At the r2SCAN+U+rVV10 level, rhombohedral Mo2VCrO6 (R3) shows a volume of 10.9 A^3/atom. At the r2SCAN+rVV10 level, orthorhombic AuTlS (Pnma) shows a volume of 25.3 A^3/atom. According to rev-vdW-DF2, rhombohedral WTeS (R3m) has a volume of 21.6 A^3/atom. According to r2SCAN meta-GGA, rorisite (calcium fluorochloride) (P4/nmm) has a volume of 17.1 A^3/atom. Experiment gives it a volume of 17.23 Å³/atom (diffraction). At the r2SCANh level, monoclinic NbLaRa2O6 (C2/m) shows a volume of 16.6 A^3/atom. According to r2SCAN meta-GGA, CoFeO2 (P21/m) has a volume of 9.4 A^3/atom. According to r2SCAN+D4, tetragonal P4H16N4 (I-4) has a volume of 11.3 A^3/atom. At the r2SCAN meta-GGA level, tetragonal Fe2BaSe4 (I422) shows a volume of 28.1 A^3/atom. At the r2SCANh level, rhombohedral MoZnMg2O6 (R3) shows a volume of 10.4 A^3/atom. At the r2SCAN meta-GGA level, orthorhombic In3PtLaLi (Cmcm) (non-spin-polarized) shows a volume of 23.8 A^3/atom. According to r2SCAN+rVV10, K2ZnI4 (P21) has a volume of 39.8 A^3/atom. At the r2SCAN meta-GGA level, triclinic PdBF5 (P-1) shows a volume of 12.3 A^3/atom.